As measured, unstrained BN (F-43m) has a volume of 5.91 Å³/atom (diffraction). With rev-vdW-DF2, we obtain for BN in Fmm2, #42 (under biaxial strain of +1.5% in the (010) plane) a volume per atom of 9.3 Å³ per atom.